First-principles data

- gaseous Hdmap, 10 Pa in 100 Pa of N2, Hdmap: 1-dimethylamino-2-propanol: unimolecular rate theory on ωB97M-V//PBE0-D3(BJ) (remark: this method missed its lab check on main-group rates; faster routes may be missing) decadic logarithm of the maximum total rate coefficient for single-step unimolecular decomposition in s⁻¹ at 100 °C -24.8, decadic logarithm of the maximum total rate coefficient for single-step unimolecular decomposition in s⁻¹ at 200 °C -15.4, decadic logarithm of the maximum total rate coefficient for single-step unimolecular decomposition in s⁻¹ at 300 °C -9.0, decadic logarithm of the maximum total rate coefficient for single-step unimolecular decomposition in s⁻¹ at 400 °C -4.5, temperature at which the upper bound on the total single-step unimolecular decomposition rate constant reaches 0.01 s⁻¹ 475 °C
- gas-phase dissociative ionization e⁻ + Al(NMe3) → Al⁺ + NMe3 + 2 e⁻: r2SCAN-D4//ωB97X-D3(BJ) (remark: not checked against measurements) 0 K thermochemical threshold energy 6.86 eV
- iridium monosilicide (Pnma, no. 62), (111) surface, outer planes as cut: Ir/Si2/Ir/Si at depths of 0.0/0.1/0.2/0.5 Å, axes: 5.6 × 3.3 × 6.3 Å: optB88-vdW//rev-vdW-DF2 (remark: not checked against measurements) vacuum work function 5.1 eV [expt.: IrSi (Pnma): work function = 5.08 eV (photoemission in UHV)]
- amorphous 2:1:1 indium-gallium-zinc oxide, In atom (bonded to 6 O; 3.15 Å from the defect) at interstitial H (charge -1; as a hydroxyl; nearest metals Zn at 2.1 Å, Zn at 2.3 Å, Ga at 2.3 Å, In at 2.7 Å and In at 3.0 Å): r2SCAN (remark: such values missed their lab check, which had only other elements; a learned potential made the glass; it may ionize in a larger cell; metals trap two of the electrons, and in HSE06 such forms are almost never as stable as charge +1) C_Q(¹¹⁵In) -150 MHz, EFG tensor asymmetry 0.20
- H3PO4-assisted hydrolysis of the Si–Si bond in the silicon cluster model Si(OH)3-SiH3 in aqueous solution, 3 further explicit waters, etchant at 1 mol/L, associative path: ωB97M-V/SMD//B3LYP-D4 (remark: this method missed its lab check; in ωB97M-V/SMD it lies below a neighboring minimum, so is no barrier from that side) Gibbs free energy of the first transition state (Si-O bond formation) relative to the separated reactants at 25 °C 70.4 kJ mol⁻¹
- Te + Pb system (two neutral atoms in free space), lowest electronic state found, head-on collision, by centre-of-mass energy: scalar-relativistic ωB97M-V (remark: not checked against measurements; lacks spin-orbit coupling, which matters here) distance of closest approach r0 at E = 1 eV 2.040 Å, distance of closest approach r0 at E = 3 eV 1.967 Å, distance of closest approach r0 at E = 10 eV 1.807 Å, distance of closest approach r0 at E = 30 eV 1.585 Å, distance of closest approach r0 at E = 100 eV 1.302 Å
- the reaction SiOCH(CH3)2* → CH3CH(CH3)O* + Si* on Si-terminated C54-TiSi2(111): r2SCAN+rVV10//rev-vdW-DF2 (remark: the same calculation in rev-vdW-DF2 missed its lab check) barrier height from the adsorbed reactant to the transition state 1.00 eV
- Si36N22C28H54 model of a-SiCN:H at 39 at% H, reaction Si-H + H2 → Si-H + H2 of one molecule with one Si-H bond, at one 1.49 Å bond picked as typical, with the attacked Si bonded to 1 H, 1 N and 2 C, and the leaving H to 1 Si: r2SCAN+rVV10 (remark: the glass is a bond-switching model) ZPE(pre-reaction complex) − ZPE(free molecule) − ZPE(empty glass) 0.10 eV